DFT results

## Li2RuO3 in C2/m, No. 12
HSE06 results
formation energy: -1.61 eV/atom

## Li5TiAs3 in C2/c, No. 15
HSE06 results
formation energy: -0.82 eV/atom

## Ba2InRuO6 in P-3m1
r²SCAN results
formation energy: -2.19 eV/atom

## TiNb5C6 in C2/m, No. 12
r²SCAN results
formation energy: -0.71 eV/atom

## Hg3BeTe4 in P-43m, No. 215
r2SCAN+rVV10 results
formation energy: -0.21 eV/atom

## La2Mn3Cu9As7 in P-6, No. 174
r²SCAN results
formation energy: -0.42 eV/atom

## LiCrGe2O6 in C2/c, No. 15
r2SCAN+U results
formation energy: -2.10 eV/atom

## In2AlAsS3 in Cm
r2SCAN+rVV10 results
formation energy: -0.72 eV/atom

## Dy3Co2Si3 in Cmcm
r²SCAN results
formation energy: -0.74 eV/atom

## Ca4AsI5 in C2/m, No. 12
r²SCAN results
formation energy: -1.79 eV/atom

## ZnCoFe4O8 in R3m
HSE06 results
formation energy: -1.70 eV/atom

## GdAgTe2 in P-421m, No. 113
HSE06 results
formation energy: -1.10 eV/atom

## Cu2MgSiSe4 in Pmn21, No. 31
HSE06 results
formation energy: -0.69 eV/atom

## schafarzikite (FeSb2O4)
r2SCAN+U results
formation energy: -1.51 eV/atom

## Na3Mg2SbS6 in C2/m, No. 12
r2SCAN+rVV10 results
formation energy: -1.21 eV/atom

## gamma-TiAl in P4/mmm
r²SCAN results
formation energy: -0.45 eV/atom
experiment: formation enthalpy -72.7 kJ/mol

## V2O3 in C2/c, No. 15
r2SCAN+U results
formation energy: -2.52 eV/atom
experiment: V2O3 (hexagonal, R-3c): formation enthalpy -1218.8 kJ/mol (298 K)

## Hf3GeC2 in P63/mmc, No. 194
r²SCAN results
formation energy: -0.98 eV/atom

## NdVO3 in P21/m
r2SCAN+U results
formation energy: -3.22 eV/atom

## o-TmMnO3
r2SCAN+U results
formation energy: -3.10 eV/atom

## ordered Hf0.75Ti0.25C in Cmmm, No. 65
r²SCAN results
formation energy: -1.02 eV/atom

## Sr2Nb5O9 in P4/mmm, No. 123
r²SCAN results
formation energy: -2.80 eV/atom

## Ba2CdS3 in Pnma, No. 62
r2SCAN+rVV10 results
formation energy: -1.94 eV/atom

## CaBe2Ge2-type BaPt2As2
r²SCAN results
formation energy: -0.84 eV/atom